DFT results

At the r2SCAN level, trigonal Pb3Mg5S8 (space group P3m1) shows a hole effective mass (harmonic mean over directions) of 2.806 m₀.

At the PET-OMat-S (machine-learned potential) level, trigonal MgLaFe2Sb2 (space group P-3m1) shows a modulus of rigidity (Hill average) of 38.85 GPa, an aggregate Young's modulus Y (VRH) of 99.94 GPa, a stiffness matrix element C11 of 152.2 GPa, a stiffness matrix element C12 of 43.16 GPa, a stiffness matrix element C13 of 49.70 GPa and a stiffness matrix element C33 of 116.2 GPa.

At the PBEsol level, KNaMnH6 (space group P42/mmc) shows a conduction-band effective mass of 1.58 m₀.

According to PBEsol, tetragonal Mg2Pt2ZnIn (space group P-4m2) (at a pressure of 4 GPa) has a computed E_gap of 0.00 eV.

According to MACE-MPA-0 (machine-learned potential), ScCuO3 (space group Pbcm) (remark: without LO-TO splitting) has a highest phonon wavenumber at q = 0 (without LO–TO splitting) of 667 cm-1.

According to OFR2, tetragonal ordered FeGa0.2Al0.8 (space group P4/mmm) has a magnetization M of 0.35 μ_B/atom.

According to r2SCAN, ZrNi2Ge3 (space group I4/mmm) has a ΔEf of -0.50 eV/atom.

According to SevenNet-l3i5 (machine-learned potential), orthorhombic TiCo6Al6 (space group Immm) ((001)-plane biaxial strain: -2%) has an energy difference ΔE with respect to the unstrained lattice of 9.612 meV atom⁻¹ and a mean in-plane stress σ∥ (positive = tensile) of -6.255 GPa.

According to PBEsol, tetragonal TiCo5Al4 (space group P4/mmm) has a ΔEf of -0.60 eV/atom.

According to rigid-ion Morse (force field), rhombohedral Zn2GeO4 (uniaxially strained by -1% along [0001]) (remark: without LO-TO splitting) has a highest phonon wavenumber at q = 0 (without LO–TO splitting) of 885 cm-1. As measured, unstrained Zn2GeO4 (R-3) has a highest zone-centre phonon of 802 cm⁻¹ (micro-Raman).

At the PET-OMat-S (machine-learned potential) level, tetragonal CsNaOsO4 (space group I-4) (uniaxially strained by -1% along [001]) shows an average volume per atom of 24.5 Å³ per atom.

According to MACE-MPA-0+D3(BJ) (machine-learned potential), HfTiSnS6 (space group R-3) (R-3 order with 100% unlike pairs) (remark: doubtful: it relaxed to a cell whose proportions differ from the given one's by over 8%) has a bulk modulus B of 52 GPa.

According to PET-OMat-S (machine-learned potential), trigonal RuPd3Co2 (space group P3m1) has a modulus of rigidity (Hill average) of 74.77 GPa, an aggregate Young's modulus Y (VRH) of 198.4 GPa, a stiffness matrix element C11 of 329.1 GPa, a stiffness matrix element C12 of 147.0 GPa, a stiffness matrix element C13 of 113.5 GPa and a stiffness matrix element C33 of 315.6 GPa.

At the SCAN level, hcp Nb shows a density of states N(E) averaged over approximately EF ± 0.2 eV of 1.335 states/eV per atom and a Fermi velocity averaged over the Fermi surface of 5.044 10⁵ m/s.

At the LAK level, orthorhombic Ba2HfSnS6 (space group Pmn2_1) (remark: doubtful: it includes the strain energy of another functional's geometry) shows a ΔEf of -1.71 eV/atom.

According to vdW-DF-cx, rhombohedral Ti3SbTe6 (space group R-3) has a density of states N(E) averaged over approximately EF ± 0.2 eV of 0.807 states/eV per atom.

At the r2SCAN level, orthorhombic AuPd3 (space group Cmmm) (at a pressure of 6 GPa) shows a unit cell dimension a of 5.544 Å, a b of 7.861 Å, a cell parameter along the c axis of 2.769 Å, a density of 14.20 g/cc, a mean nearest-neighbour distance of 2.769 Å and a minimum distance from Au to its nearest neighbors of 2.769 Å.

According to Hartree-Fock, trigonal Ga2B6N5P3 (space group P3m1) has a computed smallest valence-to-conduction band gap at the same k-point of 7.763 eV.

According to PBEsol, Rh3IrAl4 (space group P4/mmm) has a density of states N(E) averaged over approximately EF ± 0.2 eV of 0.294 states/eV per atom, a modulus of rigidity (Hill average) of 109.3 GPa, an aggregate Young's modulus Y (VRH) of 281.5 GPa, a stiffness matrix element C11 of 345.1 GPa, a stiffness matrix element C12 of 157.7 GPa and a stiffness matrix element C13 of 160.7 GPa.

At the PBEsol level, orthorhombic W2Mo2CrC5 (space group Amm2) ((001)-plane biaxial strain: -4.5%) shows a density of states N(E) averaged over approximately EF ± 0.2 eV of 0.197 states/eV per atom, an energy difference ΔE with respect to the unstrained lattice of 117.3 meV atom⁻¹ and a mean in-plane stress σ∥ (positive = tensile) of -45.22 GPa.

According to r2SCAN, rhombohedral Mg2ScWO6 (space group R3) (R3-ordered, unlike-pair fraction 12%) has a ΔEf of -2.73 eV/atom.

According to PBEsol, tetragonal Sr3Ga (space group P4/mmm) has a unit cell dimension a of 3.954 Å, a cell parameter along the c axis of 10.06 Å, a density of 3.511 g/cc and a mean nearest-neighbour distance of 3.478 Å.

According to PET-MAD-S 1.6 (machine-learned potential), Au5Cd4 (space group I4/mmm) has a lowest optical-branch frequency at the BZ center (negative for an imaginary mode) of 38.94 cm-1.

At the r²SCAN+rVV10 level, CuAl8 (space group I4/mmm) (-1% biaxial strain in the (001) plane) shows an average volume per atom of 15.1 Å³ per atom.